DFT results

1. yttrium scandium aluminum garnet (Y₃Sc₂Al₃O₁₂) [Ia3̄d], single point on the r2SCAN geometry: HISS calculated VBM–CBM gap 7.03 eV; vs measured: band gap = 6.0 eV (garnet, 298 K)
2. body-centered cubic silver phosphate: PBE+D3 calculated VBM–CBM gap 0.17 eV
3. Fe₂Ge₃ [P4̄c2]: HSE06+D3 calculated VBM–CBM gap 0.08 eV
4. Li₂SO₄·H₂O [P2₁]: B3LYP calculated VBM–CBM gap 7.74 eV
5. ZnB12O14(OH)10 [P21/c]: r2SCAN0 calculated VBM–CBM gap 9.04 eV
6. chromium(II) orthosilicate (Cr₂SiO₄) [Fddd]: PBE0 calculated VBM–CBM gap 4.69 eV
7. LaSbS2Br2 [P21/c]: r2SCANh calculated VBM–CBM gap 3.13 eV
8. Ag₂Nb(S₂)(P₂S₆) [Pnma]: r2SCAN+D3 calculated VBM–CBM gap 1.86 eV
9. CsSbSe₂ [P2₁/c]: rev-vdW-DF2 calculated VBM–CBM gap 1.13 eV
10. cubic strontium fluoride: HSE06 calculated VBM–CBM gap 8.96 eV
11. KNbO3 [Pm-3m]: B3LYP calculated VBM–CBM gap 3.17 eV
12. zircon-type ZrSiO₄, single point on the r2SCAN geometry: PBE0 calculated VBM–CBM gap 7.22 eV; vs measured: band gap = 6.5 eV (body-centred tetragonal, approximate experimental value)
13. lanthanum oxytelluride (La₂O₂Te) [I4/mmm], single point on the r2SCAN geometry: an optimally tuned hybrid with spin-orbit coupling calculated VBM–CBM gap 3.04 eV
14. Ce₆Si₄S₁₇ [P1̄]: PBE calculated VBM–CBM gap 0.12 eV; vs measured: band gap = 2.56 eV (triclinic)
15. Ba2YInSe5 [Cmc21], on the r2SCAN+rVV10 structure: QSGW with the vertex calculated VBM–CBM gap 2.75 eV; vs measured: band gap = 2.31 eV (powder, diffuse reflectance)
16. orthorhombic LuFeO3 [Pnma]: LDA calculated VBM–CBM gap 0.00 eV; vs measured: optical gap = 2.06 eV (orthorhombic perovskite, powder, direct-transition Tauc fit, UV-vis absorbance)
17. scandium fluoride (ScF₃) [Pm3̄m]: PBE0 calculated VBM–CBM gap 9.58 eV
18. half-Heusler LiCdP [F4̄3m], single point on the r2SCAN geometry: an optimally tuned hybrid with spin-orbit coupling calculated VBM–CBM gap 1.40 eV; vs measured: band gap = 1.3 eV (half-Heusler)
19. SrCd₂Sb₂ [P3̄m1], geometry: r2SCAN-rVV10: evGW0 calculated VBM–CBM gap 0.72 eV
20. orthorhombic perovskite strontium hafnate [Pnma], single point on the r2SCAN geometry: HSE06 calculated VBM–CBM gap 5.81 eV; vs measured: SrHfO3 (Pnma): band gap = 6.1 eV (film, spectroscopic ellipsometry)
21. mixed-valence perovskite CsAuBr₃: r2SCANh calculated VBM–CBM gap 1.23 eV; vs measured: optical gap = 1.6 eV (distorted perovskite, optical reflectivity)
22. α-cesium antimony chloride [P321]: r2SCAN0 calculated VBM–CBM gap 3.79 eV; vs measured: band gap = 2.96 eV (powder, diffuse reflectance)
23. rock-salt RbBr [Fm-3m], on the r2SCAN+rVV10 structure: evGW0 calculated VBM–CBM gap 7.73 eV; vs measured: band gap = 7.4 eV (rocksalt)
24. BaPd(IO₃)₄ [P1]: HSE06, corrected for spin-orbit coupling calculated VBM–CBM gap 3.87 eV; vs measured: band gap = 1.97 eV (UV-vis diffuse reflectance)